DFT results

AlScO3 [No. 155], (11-20) in-plane biaxial strain of +0.75% | rigid-ion Morse (force field) | volume per atom 10.2 A^3/atom [measured: unstrained AlScO3 (Pnma): volume 9.30 Å³/atom (293 K, diffraction)]
ZrRu3C [Pm-3m] | SCAN | volume per atom 13.3 A^3/atom
WC-type MoN, uniaxially strained by +2% along [1-100] | PBEsol | volume per atom 10.0 A^3/atom [measured: unstrained MoN (P63mc): volume 10.01 Å³/atom (diffraction)]
Cu3Co [No. 166] | PBE | volume per atom 11.6 A^3/atom